DFT (PBEsol) predicts that ordered NiGe0.5Si0.5 (P2_1, monoclinic) (+2.4% (001) biaxial strain) has a longest Si bond length in the first coordination shell of 2.902 Å and a strain perpendicular to the (001) plane of -3.202 %.

DFT (PBEsol) predicts that BiVO3 (P4mm, tetragonal) has an E_f of -1.77 eV/atom.

r²SCAN+rVV10 gives W2S3Se (P3m1) a calculated band-gap energy of 1.02 eV.

DFT (r2SCAN) gives S (P3_121, trigonal) a calculated lowest direct band-gap energy E_dir of 2.055 eV.

AM05 predicts that O3-LiCoO2 has a hole effective mass (harmonic mean over directions) of 3.878 m_e.

LDA+SOC gives ordered WS0.5Se0.5Te (P3m1, trigonal) (2 GPa) a calculated lowest direct band-gap energy E_dir of 0.853 eV.

DFT (PBE) predicts that a sheet of CrFeBr6 (remark: not the ground state) has a total magnetic moment per atom of 1.00 μ_B/atom.

DFT (PBEsol) predicts that YMg (Pm-3m) (on the lattice of YZn) has a calculated band-gap energy of 0.00 eV.

rev-vdW-DF2 gives ScGe2SbTe5 (P3m1) (-3% biaxial strain in the (0001) plane) a strain-induced change in total energy of 14.56 meV per atom and an average in-plane stress (σ_xx + σ_yy)/2 (tensile > 0) of -2.730 GPa.

PET-OMAD-S (machine-learned potential) gives SnSF2 (P4/mmm) an incompressibility of 61 GPa.

optB88-vdW predicts that Zr2S3Se (P3m1) has a calculated band-gap energy of 0.40 eV.

rigid-ion Morse (force field) gives tetragonal CaTiO3 (I4/mcm, tetragonal) (-1.2% (001) biaxial strain) a volume per atom of 11.1 Å3/atom. Experimentally, unstrained CaTiO3 (I4/mcm) has a volume of 11.76 Å³/atom (298 K, diffraction).

DFT (PBEsol) predicts that ordered InGa0.5Al0.5S3 (P-6m2, hexagonal) has an electron effective mass m* of 0.09 m_e.

DFT (PBE) gives ordered TiGe0.5Si0.5 (P4/mmm, tetragonal) (8 GPa) a ρ of 5.662 g cm⁻³, a mean nearest-neighbour (NN) spacing of 2.691 Å and a ⟨d_NN⟩ (Ti site, 14-fold coordination) of 2.880 Å.

rSCAN predicts that Ti3Mo3Ge5 (Cm, monoclinic) has a N(E) within ~0.4 eV of E_F of 0.749 states/eV per atom.

DFT (r2SCAN) gives MgZn2Se3 (Imm2, orthorhombic) a hole effective mass (harmonic mean over directions) of 0.367 m_e.

DFT (PBEsol) predicts that antifluorite Mg2Sn has a volume per atom of 25.5 Å3/atom. Measurements on it find a volume of 25.80 Å³/atom (diffraction).

hybrid DFT (HSE06) gives ScNbO4 (P2_1, monoclinic) (using the AlNbO4 cell parameters) a calculated band-gap energy of 4.38 eV. Experiment gives unstrained ScNbO4 (monoclinic wolframite-type, P2/c) a band gap of 4.8 eV (powder, UV-vis diffuse reflectance).

DFT (PBE) gives Ti2MoAlC2 (P6_3mc, hexagonal) a N(E) within ~0.4 eV of E_F of 0.358 states/eV per atom.

optB88-vdW predicts that Ru2PtNi (P2/m, monoclinic) has a volume per atom of 13.7 Å3/atom.

r²SCAN+D3(BJ) predicts that GeSiSb2Cl2 (Pmm2) has a ρ of 3.901 g cm⁻³, a mean nearest-neighbour (NN) spacing of 2.441 Å, an a-axis lattice constant of 3.893 Å, a lattice parameter b of 3.958 Å, a cell parameter along the c axis of 11.47 Å and a ⟨d_NN⟩ (Sb site, 2-fold coordination) of 2.570 Å.

PET-OMat-S (machine-learned potential) gives monoclinic NaOH (under uniaxial strain of -3% in the [100] direction, other dimensions fixed) a strain-induced change in total energy of 2.813 meV per atom and a uniaxial stress (+ tensile, − compressive) of -2.776 GPa.

WC predicts that an atomically thin sheet of YF has a workfunction of 3.08 eV.

DFT (PBE) predicts that ordered Cs0.5Li0.5PbCl3 (P4/mmm, tetragonal) (1.5 GPa) has a calculated band-gap energy of 2.14 eV.

DFT-LDA gives SnSi5C3Ge3 (Pm, monoclinic) a N(E) within ~0.4 eV of E_F of 0.230 states/eV per atom.

PBEsol+D3(BJ) gives antiperovskite Na3OCl (+1% (111) biaxial strain) a volume per atom of 17.4 Å3/atom. In the lab, unstrained Na3OCl (Pm-3m) shows a volume of 18.18 Å³/atom (diffraction).

TPSS gives a sheet of MnBi2Te4 a calculated band-gap energy of 0.88 eV.

PBE+U predicts that Mn2Pb3O8 (C2, monoclinic) has a total magnetic moment per atom of 0.31 μ_B/atom.

PET-MAD-S 1.6 (machine-learned potential) gives monoclinic Na2CO3 a volume per atom of 11.2 Å3/atom. Experimentally, it has a volume of 11.39 Å³/atom (110 K, diffraction).

DFT-LDA gives Rb2Na2PBr (P4mm, tetragonal) a c44 of 6.31 GPa, a Poisson's ratio (Voigt–Reuss–Hill average) of 0.315, a v_L (polycrystal) of 3.283 km s⁻¹, a transverse sound velocity v_t of the polycrystalline aggregate of 1.707 km s⁻¹ and a Debye temperature from elastic constants of 183.2 K.

MACE-MPA-0 (machine-learned potential) gives Sr2MgBiO6 (Fm-3m, cubic) an incompressibility of 99 GPa.

DFT (PBE) predicts that KTaO3 (Pm-3m, cubic) (+2% (001) biaxial strain) has a volume per atom of 13.5 Å3/atom. Experiment gives unstrained KTaO3 (Pm-3m) a volume of 12.69 Å³/atom (298 K, diffraction).